formula; space group; case; functional; remark; V/N [Å³/atom]; measured
cubic In2Ge2S7; Fd-3m; at 8 GPa; DFT (PBEsol); -; 19; -
cubic PuAl3; -; +1.5% biaxial strain in the (001) plane; DFT (PBEsol); -; 19; -
monoclinic HgZn3SSe3; Cm; +2.4% biaxial strain in the (001) plane; DFT (PBEsol); -; 24; -
rhombohedral zinc metasilicate (ZnSiO3); R32; -1% biaxial strain in the (0001) plane; rigid-ion Morse (force field); -; 9; unstrained ZnSiO3 (C2/c): volume 11.05 Å³/atom (diffraction)
tetragonal LaCoPtSi2; P4/nmm; spins alternating (100) planes; DFT (PBEsol); -; 17; -
monoclinic Sc2Mn2CSi2; C2/m; spins ferromagnetic; DFT (PBEsol); -; 14; -
rock-salt indium monophosphide; Fm-3m; +2.4% uniaxial strain along [110]; DFT-LDA; -; 20; unstrained InP (F-43m): volume 25.27 Å³/atom (diffraction)
tetragonal TaNb2Mn3; I4/mmm; I4/mmm order with 56% unlike pairs; r2SCAN meta-GGA; -; 14; -
rhombohedral Mo3S4; R-3; -1.5% uniaxial strain along [1-100]; CHGNet 0.3.0 (machine-learned potential); -; 20; unstrained Mo3S4 (R-3): volume 18.99 Å³/atom (diffraction)
monoclinic SnSi3O8; C2; -; MACE-MPA-0+D3(BJ) (machine-learned potential); -; 15; -
triclinic C2H8INOGe; P-1; at 4.5 GPa; vdW-DF2; -; 11; -
ilmenite-type zinc metatitanate; -; -; r2SCAN meta-GGA; -; 10; -
orthorhombic BaZn2Si2O7; Cmcm; -; rigid-ion Morse (force field); doubtful: it relaxed to a cell whose proportions differ from the given one's by over 8%; 14; BaZn2Si2O7 (Cmc21): volume 13.93 Å³/atom (diffraction)
rhombohedral LiRuBi2O6; R3; -; SevenNet-l3i5 (machine-learned potential); not the ground state; 13; -
Zn2Hg2SSe3; P3m1; +0.8% biaxial strain in the (0001) plane; PBEsol+U; -; 25; -
rhombohedral S; R-3; -; rev-vdW-DF2; -; 23; volume 23.56 Å³/atom (183 K, diffraction)